Calculated properties

Formula	Symmetry	Case	measured	Theory	Volume per atom [Å3/atom]
MgO	No. 225	under biaxial strain of +1.5% in the (111) plane	unstrained MgO (Fm-3m): volume 9.35 Å³/atom (300 K, diffraction)	DFT-PBE	9.9